DFT (PBEsol) run on TiBi2FeO6 (space group R-3, No. 148), +3% biaxial strain in the (0001) plane finished: volume = 12.6 Å³ per atom
r2SCAN meta-GGA run on L12 UIr3 finished: lattice constant a = 4.024 Å, density = 20.76 g/cm³, mean distance to the nearest neighbour = 2.846 Å; vs measured: a = 4.023 Å (diffraction)
r2SCAN meta-GGA run on Ti8Ir (space group I4/mmm, No. 139), at 8 GPa finished: lattice constant a = 9.670 Å, lattice constant c = 3.003 Å, density = 6.803 g/cm³, mean distance to the nearest neighbour = 2.686 Å, shortest distance from Ti to its first shell of neighbours = 2.667 Å, longest distance from Ti to its first shell of neighbours = 3.277 Å
PBEsol+SOC run on CaMgCo4 (space group F-43m, No. 216) finished: density of states within about 0.2 eV of the Fermi level = 1.205 states/eV per atom, largest spin moment on one atom = 1.477 μB, largest orbital moment on one atom, in size = 0.096 μB
DFT (PBEsol) run on W6Cu7 (space group R-3m) finished: density of states within about 0.4 eV of the Fermi level = 0.720 states/eV per atom, shear modulus (Hill average) = 86.45 GPa, Young's modulus (Hill average) = 233.7 GPa, elastic constant C11 = 363.1 GPa, elastic constant C12 = 242.9 GPa, elastic constant C13 = 171.2 GPa
B3LYP run on Hg2Cd4S3Se3 (space group P3m1, No. 156) finished: computed smallest direct gap = 1.238 eV
PBEsol+DMFT run on MnAu4Mg3 (space group I4/mmm, No. 139), +0.75% biaxial strain in the (001) plane finished: largest lasting moment of a d shell in the paramagnet = 3.687 μB, largest instantaneous moment of a d shell = 3.780 μB
r2SCAN meta-GGA run on Co2Ga2Ge (space group P-3m1, No. 164), +2% biaxial strain in the (0001) plane finished: density of states within about 0.2 eV of the Fermi level = 0.684 states/eV per atom, mean in-plane stress, positive in tension = 6.242 GPa
DFT (PBEsol) run on Cs2TeAt6 (space group I4/mmm, No. 139) finished: formation energy = -0.88 eV per atom
HSE06 hybrid DFT run on Na2TlInCl4 (space group Imma, No. 74), on the lattice of Na2TlInBr4 finished: computed band gap = 3.67 eV
LDA+U run on Ag2ScAlO4 (space group R-3m, No. 166) finished: electron effective mass = 0.50 electron masses
DFT (PBEsol) run on monoclinic Ga2S3 (space group Cc), +3.38% shear strain between [001] and [010] finished: hole mass (harmonic mean over directions) = 0.655 m_e, energy relative to the unstrained cell = 1.948 meV/atom, shear stress = 0.853 GPa
EAM (force field) run on Fe5Al6 (space group Immm, No. 71), +0.5% biaxial strain in the (010) plane finished: volume = 14.7 Å³ per atom
HSE06 hybrid DFT run on SrCoRh4P2 (space group Immm, No. 71) (remark: doubtful: it includes the strain energy of another functional's geometry) finished: formation energy = -0.71 eV per atom
HSE06 hybrid DFT run on Pd4InSn2Sb (space group Pmm2, No. 25) finished: formation energy = -0.57 eV per atom
r2SCAN meta-GGA run on Sc2AuAl (space group P4/mmm, No. 123) finished: formation energy = -0.67 eV per atom
HSE06 hybrid DFT run on B4NP2As (space group P3m1, No. 156), at 7.5 GPa finished: computed band gap = 0.66 eV
r2SCAN meta-GGA run on Ni2Se3 (space group R-3m, No. 166) finished: computed band gap = 0.00 eV
DFT (PBEsol) run on Pt2NiAl3 (space group P-4m2) finished: density of states within about 0.2 eV of the Fermi level = 0.500 states/eV per atom
HSE06 hybrid DFT run on Ti2PtAl3 (space group P63/mmc, No. 194) (remark: doubtful: it includes the strain energy of another functional's geometry) finished: formation energy = -0.80 eV per atom
r2SCAN+rVV10 run on K5AgO2Se (space group P4/mmm, No. 123), +2% uniaxial strain along [001], other dimensions held finished: computed smallest direct gap = 1.835 eV
r2SCAN meta-GGA run on MgSb2O6 (space group P-421m, No. 113) finished: electron effective mass = 0.25 electron masses
DFT (PBEsol) run on Nb2MoO8 (space group Cmm2, No. 35), on the lattice of V2MoO8 finished: electron effective mass = 0.75 electron masses
DFT (PBEsol) run on PdNiInSb (space group P4mm, No. 99) finished: computed band gap = 0.00 eV
r2SCAN meta-GGA run on Na2NiS2 (space group Ibam, No. 72) (remark: not the ground state) finished: magnetic moment = 0.40 μB per atom
MVS run on Co4Si (space group I4/m), no spin finished: computed band gap = 0.00 eV
MACE-MPA-0 (machine-learned potential) run on Sr3Cu2Zn2Sb4 (space group P-3m1, No. 164) finished: bulk modulus = 43 GPa
PET-MAD-S 1.6 (machine-learned potential) run on SnIn2Se4 (space group R-3m, No. 166), R-3m order with 20% unlike pairs (remark: doubtful: it includes the strain energy of another functional's geometry) finished: energy relative to the R-3m order with 40% unlike pairs = 17.95 meV/atom
WC run on Na3InCl6 (space group R-3, No. 148) finished: shear modulus (Hill average) = 9.68 GPa, Young's modulus (Hill average) = 25.11 GPa, elastic constant C11 = 31.93 GPa, elastic constant C12 = 14.78 GPa, elastic constant C13 = 14.28 GPa
MACE-MPA-0 (machine-learned potential) run on Ta3Ti4 (space group I4/mmm, No. 139) (remark: doubtful: it relaxed to a cell whose proportions differ from the given one's by over 8%) finished: formation energy = 0.09 eV per atom
DFT (PBEsol) run on CoNi2Ge (space group P4/mmm, No. 123) finished: formation energy = -0.25 eV per atom
PBEsol+U run on AuScO2 (space group R-3m, No. 166) finished: volume = 13.5 Å³ per atom